## CsYSe2 (P-3m1, trigonal)
BLYP results
formation energy per atom: -1.9 eV per atom

## AuSiP2 (P-4m2, tetragonal)
r2SCAN meta-GGA results
formation energy per atom: -0.1 eV per atom

## Ba3Fe2S6 (I4/mmm, tetragonal)
DFT (PBEsol) results
remark: not the ground state
formation energy per atom: -1.3 eV per atom

## Ti2GeSi3 (C2, monoclinic)
HSE06 hybrid DFT results
remark: doubtful: it includes the strain energy of another functional's geometry
formation energy per atom: -0.5 eV per atom

## WMnO4 (Cmmm, orthorhombic)
AM05 results
remark: doubtful: it includes the strain energy of another functional's geometry
formation energy per atom: -1.9 eV per atom
observed: WMnO4 (huebnerite, P2/c): formation enthalpy = -312 kcal/mol (298 K)

## MgHg2ZnTe4 (P-4m2, tetragonal)
r2SCAN+rVV10+SOC results
formation energy per atom: -0.5 eV per atom

## TiWCN (I4_1md, tetragonal)
HSE06 hybrid DFT results
formation energy per atom: -0.7 eV per atom

## TiZnAl2 (I4/mmm, tetragonal)
BEEF-vdW results
formation energy per atom: -0.2 eV per atom
observed: TiZnAl2 (alloy, Pm-3m): formation enthalpy = -140 kJ/mol (300 K, direct drop calorimetry)